Simulation summary

Crystal & Symmetry & Case & Method & Remark & Result & measured \\
\hline
Al2InGaTeSe3 & Cm, monoclinic & - & r²SCAN+D3(BJ)-ATM & - & calculated band-gap energy 1.47 eV & - \\
WMoSe4 & - & sheet & DFT-r2SCAN & - & calculated widest DOS gap near the Fermi level E_F 1.557 eV; calculated energy gap between occupied and unoccupied states 1.557 eV & - \\
GeSSe & - & I-for-S substitution (IS) in a sheet, site fraction 1/12 & DFT-r2SCAN & doubtful: it includes the strain energy of another functional's geometry & ΔE_sub -0.30 eV & - \\
Y2TaNbO8 & C2 & Hf substituting for Y (site 2 of 2), 1 in 4 & DFT-r2SCAN & - & lattice constant a 6.958 Å; length of lattice vector b 10.80 Å; unit-cell edge length c 5.074 Å; average distance from the dopant site to its 8 nearest neighbors 2.218 Å; change in average atomic volume -3.183 % & - \\
body-centered tetragonal tin(110) & I4/mmm, tetragonal & slab thickness = 20.1 Å & DFT-PBE & doubtful & surface energy γ 0.38 J m-2 & Sn (phase not stated): mean surface energy 0.685 J/m² (at high temperature, zero creep) \\
θ-aluminium oxide(100) & - & slab thickness = 11.6 Å & PW91 & - & calculated E_g^dir 4.410 eV & bulk Al2O3 (R-3c): band gap 9.0 eV \\
InSbSe3 & C2/m, monoclinic & atomically thin sheet, layer count 1 & PBE+D3(BJ) & - & E_vac − E_F 5.38 eV & - \\
Hf4S7O & P1, triclinic & - & WC & - & G_VRH 42.07 GPa; VRH Young's modulus 111.4 GPa & - \\
K5NaMnCl8 & Immm, orthorhombic & - & PET-OMat-S (machine-learned potential) & - & bulk modulus B_0 16 GPa & - \\
Pb2STe & R-3m, rhombohedral & Cl-for-Te substitution (ClTe), site fraction 1/7 & DFT-PBEsol & - & lattice constant a 4.333 Å; unit-cell edge length c 21.52 Å; average distance from the dopant site to its 6 nearest neighbors 3.199 Å; change in average atomic volume -0.542 % & - \\
vacancy-ordered double perovskite rubidium hexachlorotitanate & Fm-3m, cubic & - & DFT-PBEsol & - & formation enthalpy -1.90 eV atom⁻¹ & formation enthalpy -1767 kJ/mol \\
SrPbNiWO6 & F-43m, cubic & - & DFT-r2SCAN & - & mass per unit volume 8.463 g/cm^3; mean nearest-neighbour distance 2.110 Å; lattice constant a 7.922 Å; average distance from Pb to its 12 nearest neighbors 2.801 Å; average distance from Sr to its 12 nearest neighbors 2.801 Å & - \\